GGA-PBEsol predicts that the neutral V_P defect (5-fold site) in WP₂ [Cmc2₁, No. 36] (36-atom cell) has a density of states within about 0.4 eV of the Fermi level of 0.326 states/eV per atom.
GGA-PBE gives Al substituting for Cu in CuTi2S4 [I41/amd] (1 in 4) a density of states within about 0.4 eV of the Fermi level of 0.545 states/eV per atom.
GGA-PBEsol predicts that the N_C defect in Li₂Fe₂CS [P4mm, No. 99] (1 in 4) (remark: doubtful) has a density of states within about 0.4 eV of the Fermi level of 0.424 states/eV per atom.
LDA predicts that Pt3S2Se4 [P3m1] has a density of states within about 0.4 eV of the Fermi level of 0.211 states/eV per atom.
Measurements on Ni2MnIn (Fm-3m) find an ordered moment of 3.7 μB (for Mn, 15 K, XMCD). GGA-PBEsol gives L21 Ni₂MnIn a density of states within about 0.4 eV of the Fermi level of 0.674 states/eV per atom, a spin polarisation near the Fermi level of -31.65 % and a largest spin moment on one atom of 3.413 μB.
GGA-PBE gives the neutral V_Ba defect in BaPtSi₃ [I4mm, No. 107] (25-atom cell) (remark: doubtful: the average over energy may be far from the value at the Fermi level itself, and can even change the other way) a density of states within about 0.4 eV of the Fermi level of 0.343 states/eV per atom.
r²SCAN predicts that Co₆PdPtSi₈ [R3, No. 146] has a density of states within about 0.4 eV of the Fermi level of 0.351 states/eV per atom.
GGA-PBE gives BaSrNbTiO₆ [P4/nmm, No. 129] a density of states within about 0.4 eV of the Fermi level of 0.196 states/eV per atom.
r²SCAN gives Ta₂WTiSi₄ [Pmm2, No. 25] a density of states within about 0.4 eV of the Fermi level of 0.446 states/eV per atom.
LDA gives the Bi_Hf defect in HfZrTiN₃ [P3m1, No. 156] (1 in 4) a density of states within about 0.4 eV of the Fermi level of 0.320 states/eV per atom.
revTPSS predicts that TaNb₃CN₃ [P4mm, No. 99] has a density of states within about 0.4 eV of the Fermi level of 0.399 states/eV per atom.
GGA-PBEsol gives the neutral V_Ti defect (site 1 of 3) in HfTi₅N₆ [P-3m1, No. 164] (48-atom cell) a density of states within about 0.4 eV of the Fermi level of 0.365 states/eV per atom.
r²SCAN gives the neutral V_Si defect (site 4 of 13) in Si₁₃C₃ [Pm, No. 6] (32-atom cell) a density of states within about 0.4 eV of the Fermi level of 0.153 states/eV per atom.
GGA-PBE predicts that a neutral Ge vacancy (site 1 of 4) in SnSi3Ge4 [R3m] (32-atom cell) has a density of states within about 0.4 eV of the Fermi level of 0.176 states/eV per atom.
PW91 gives the La_Sr defect in SrGa₂Al₂ [C2/m, No. 12] (25% La) a density of states within about 0.4 eV of the Fermi level of 0.302 states/eV per atom.
optB88-vdW gives TaNb₂CN₂ [Immm, No. 71] a density of states within about 0.4 eV of the Fermi level of 0.418 states/eV per atom.
r²SCAN predicts that the Ge_Si defect in Li₂Si [R-3m, No. 166] (1 in 8) has a density of states within about 0.4 eV of the Fermi level of 0.181 states/eV per atom.
GGA-PBEsol gives a neutral B vacancy in MnB2 [P6/mmm] (24-atom cell) a density of states within about 0.4 eV of the Fermi level of 0.342 states/eV per atom, a net spin moment of the cell of 0.000 μB and a largest spin moment on one atom of 2.064 μB.
optB88-vdW gives NbWSe4 [P-6m2] a density of states within about 0.4 eV of the Fermi level of 0.414 states/eV per atom.
LDA predicts that the I_S defect in SbTaS₂Se₂ [P-6m2, No. 187] (25% I) has a density of states within about 0.4 eV of the Fermi level of 0.562 states/eV per atom.
LDA gives TaNb [Pm-3m, No. 221] a density of states within about 0.4 eV of the Fermi level of 1.285 states/eV per atom, a shear modulus (Hill average) of 49.87 GPa and a Young's modulus (Hill average) of 138.7 GPa.
r2SCAN+rVV10 gives HfWN₂ [P-6m2, No. 187] a density of states within about 0.4 eV of the Fermi level of 0.157 states/eV per atom.
RPBE predicts that the neutral V_C defect in BeTiCTe [R3m, No. 160] (28-atom cell) has a density of states within about 0.4 eV of the Fermi level of 0.474 states/eV per atom.
r²SCAN gives BaSrNb₂O₆ [I4/mmm, No. 139] a density of states within about 0.4 eV of the Fermi level of 0.236 states/eV per atom.